Simulation summary

crystal & symmetry & system & method & remark & result & expt. \\
\hline
PSe & P$\bar{3}$m1 & +2.25% strain along the [11$\bar{2}$0] axis, no transverse cell relaxation & DFT (LDA) & - & energy relative to the unstrained cell 4.543 meV/atom; uniaxial stress, positive in tension 3.311 GPa & - \\
SiGe & I$\bar{4}$m2 & - & DFT-PBE & - & volume 21.9 Å³ per atom & - \\
Ge$_{13}$Si$_3$ & Cm & - & DFT-PBEsol & - & volume 22.3 Å³ per atom & - \\
Si$_7$C$_4$Ge$_3$ & Imm2 & (001) biaxial strain, ε = +1.5% & GFN1-xTB (tight binding) & - & density of states within about 0.4 eV of the Fermi level 0.113 states/eV per atom & - \\
WTiSe$_2$Te$_2$ & P$\bar{6}$m2 & - & r²SCAN+D3(BJ) & - & density of states within about 0.2 eV of the Fermi level 0.285 states/eV per atom & - \\
Mo$_2$Cr$_2$CN$_3$ & P3m1 & - & DFT (LDA) & - & density of states within about 0.4 eV of the Fermi level 0.524 states/eV per atom & - \\
Sr$_2$HfZrO$_6$ & P4/mbm & - & DFT-PBEsol & doubtful: it includes the strain energy of another functional's geometry & energy of formation -3.45 eV per atom & - \\
orthorhombic BiCrO$_3$ & - & - & DFT-r2SCAN & - & largest spin moment on one atom 2.820 μB & BiCrO3 (monoclinic distorted perovskite, C2/c): ordered moment 2.55 μB (powder, for Cr, neutron diffraction) \\